First-principles data

We ran PBEsol on Al in Fm-3m (-0.75% biaxial strain in the (001) plane) (remark: doubtful: the k-mesh, or the interpolation on it, may be too coarse) and found that its strain energy per atom is 1.384 meV per atom and its mean biaxial stress (tension positive) is -1.640 GPa. We ran SCAN on rhombohedral perovskite AlLaO3 (at 6 GPa) and found that its atomic volume is 11 Å^3/atom. Measurements on AlLaO3 (R-3c) at ambient pressure find a volume of 10.85 Å³/atom (diffraction). When O2Ti-II is calculated with MACE-MPA-0 (machine-learned potential), the atomic volume is 11 Å^3/atom. As measured, O2Ti (P42/mnm) has a volume of 10.38 Å³/atom (diffraction). When tetragonal H2Hf (-1.6% biaxial strain in the (001) plane) is calculated with PBEsol, the phonon contribution to the basal-plane electrical resistivity at room temperature is 16.37 μΩ cm, the c-axis resistivity due to electron-phonon scattering at room temperature is 15.59 μΩ cm, the dimensionless electron–phonon coupling λel-ph is 0.257 and the electron mean free path at room temperature is 12.23 nm. When PbFBr in P4/nmm is calculated with HSE06, the calculated minimum direct band gap is 3.545 eV. When CaCu2Si2 in I4/mmm is calculated with PBE, the atomic volume is 17 Å^3/atom. Experimentally, it has a volume of 16.32 Å³/atom (diffraction). When N2TiZr in P-6m2 is calculated with PBEsol, the lowest zone-centre optic mode frequency (negative when imaginary) is 212.2 cm-1, the phonon contribution to the basal-plane electrical resistivity at room temperature is 23.80 μΩ cm, the c-axis resistivity due to electron-phonon scattering at room temperature is 9.457 μΩ cm, the dimensionless electron–phonon coupling λel-ph is 0.313 and the electron mean free path at room temperature is 9.938 nm. When antifluorite Na2S is calculated with HSE06@PBE, the calculated minimum direct band gap is 3.477 eV. We ran WC on hexagonal La2O3 in P-3m1 (-3.6% uniaxial strain along [0001], other dimensions held) (remark: doubtful) and found that its direction-averaged hole mass mh (harmonic mean) is 1.661 m_e. When B2 AuMg in Pm-3m is calculated with PBEsol, the bulk elastic modulus is 94 GPa. When rock-salt HfN in Fm-3m (+1.6% uniaxial strain along [110]) is calculated with PET-OMat-S (machine-learned potential), the lowest zone-centre optic mode frequency (negative when imaginary) is 465.4 cm-1. When CSi in P3m1 (at 5 GPa) is calculated with PBEsol, the direction-averaged hole mass mh (harmonic mean) is 0.578 m_e. Experimentally, CSi (phase not stated) at ambient pressure has a hole mass of 1 m_e (mean value). We ran PBEsol on Na2Zn in I4/mcm and found that its near-Fermi-level density of states (DOS, window half-width ≈ 0.2 eV) is 0.379 states/eV per atom, its shear modulus (VRH average) is 9.94 GPa, its Hill Young's modulus EH is 25.12 GPa, its C11 is 23.30 GPa, its C12 is 12.66 GPa and its C13 is 9.33 GPa. We ran PET-MAD-S 1.6 (machine-learned potential) on hcp Re in P63/mmc (-3% biaxial strain in the (10-10) plane) and found that its atomic volume is 14 Å^3/atom. Measurements on unstrained Re (P63/mmc) find a volume of 14.71 Å³/atom (diffraction). We ran r2SCAN on AlB2-type B2Y (-2.4% biaxial strain in the (0001) plane) and found that its basal-plane resistivity scaling figure of merit (ρ0λ) is 9.930 10⁻¹⁶ Ω m², its ρ × λ parallel to the c axis is 14.39 10⁻¹⁶ Ω m², its strain energy per atom is 17.47 meV per atom and its mean biaxial stress (tension positive) is -9.899 GPa. When NiAs-type CuSn (+1% uniaxial strain along [0001]) is calculated with SevenNet-0 (machine-learned potential), the atomic volume is 19 Å^3/atom. In experiments on unstrained CuSn (P63/mmc), the volume is 19.33 Å³/atom (diffraction). When ZnSiO3 in R-3c is calculated with GW (G0W0 from PBEsol), the calculated minimum direct band gap is 4.906 eV. We ran r2SCAN on stannite-type CdCu2SnTe4 and found that its lattice parameter a is 6.255 Å, its unit cell dimension c is 12.38 Å, its ρ_calc is 5.958 g cm⁻³ and its mean nearest-neighbor separation is 2.645 Å. In the lab, it shows a = 6.198, c = 12.256 Å (powder) and a density of 6.127 g/cm³ (stannite, 300 K, X-ray). We ran r2SCAN on AgIr in P-6m2 (on the lattice of IrCu) (remark: doubtful) and found that its resistivity ρ at 300 K is 14 μΩ cm. We ran GFN1-xTB (tight binding) on zinc-blende BP in F-43m (+1.5% biaxial strain in the (001) plane) and found that its atomic volume is 12 Å^3/atom. As measured, unstrained BP (F-43m) has a volume of 11.68 Å³/atom (diffraction). We ran HSE06@PBE on Al3P2Sb in I-4m2 (-0.8% biaxial strain in the (001) plane) and found that its calculated minimum direct band gap is 1.839 eV. When IrPd in P4/mmm is calculated with r2SCAN, the atomic volume is 15 Å^3/atom. When CaCl3Ni in Pm-3m is calculated with PBEsol, the ρ_calc is 3.486 g cm⁻³, the mean nearest-neighbor separation is 2.494 Å, the lattice parameter a is 4.606 Å and the average of the 2 shortest interatomic distances from the Cl site is 2.303 Å. When Au2Zr in I4/mmm is calculated with PBEsol, the atomic volume is 18 Å^3/atom.